Computed values

Tl2BaCl4 in I4/mmm, No. 139 by r2SCAN+rVV10 -> cell volume per atom 29.8 Å³/atom
Li2TiVO4 in P4_122, No. 91, spin-unpolarized by r2SCAN+U -> formation energy from the elements -2.52 eV per atom
Mn5P2Se2 in P-3m1, No. 164 by r2SCAN+rVV10 -> cell volume per atom 17.6 Å³/atom
Cs2TeI6 in Fm-3m by HSEsol -> calculated smallest direct band-gap energy Eg,dir 2.17 eV, calculated electronic band gap Eg with SOC included 1.60 eV, crystal density 4.87 g/cm^3, energy relative to competing phases -65 meV per atom [lab value: optical gap = 1.52 eV (optical), density = 4.7 g/cm³ (cubic)]
Ba3Nb4O12 in I4/mmm, No. 139 by DFT-r2SCAN -> cell volume per atom 14.0 Å³/atom
bismuth selenobromide in Pnma, No. 62 by HSE06+D3 -> cell volume per atom 28.0 Å³/atom
Tl2HfBr6 in Fm-3m by DFT-HSE06 -> calculated smallest direct band-gap energy Eg,dir 4.07 eV
Tl2PdCl4 in P4/mmm, No. 123 by r2SCAN+rVV10 -> net magnetization 0.00 μB per atom